Computed values

LuIn2S4 [Imma] by r2SCAN → N(E) within ~0.4 eV of E_F 0.332 states/eV per atom, ω_max(Γ) of the simulation cell 299.1 1/cm
CsKRbLaI6 [R3] by PBEsol (remark: doubtful) → m_h* (harmonic average over directions) 5.066 mₑ
Rb2NiBr5 [I4mm] by HSE06 → cell volume per atom 35.8 A^3/atom
LaNi2PC [Cmcm], on the lattice of LaNi2PN by HSE06 → calculated energy gap 0.00 eV
cubic CsO4Cl by PBEsol → cell volume per atom 20.2 A^3/atom [lab value: volume 21.01 Å³/atom (diffraction)]
NaBrCl2 [P63/mmc] by PET-MAD-S 1.6 (machine-learned potential) → cell volume per atom 29.7 A^3/atom
Hf2Zr3VN6 [P-62m] by SevenNet-l3i5 (machine-learned potential) (remark: without LO-TO splitting) → top zone-centre optical mode 732 1/cm
Zr6CB5 [P4/mmm] by HSE06 → N(E) within ~0.4 eV of E_F 0.453 states/eV per atom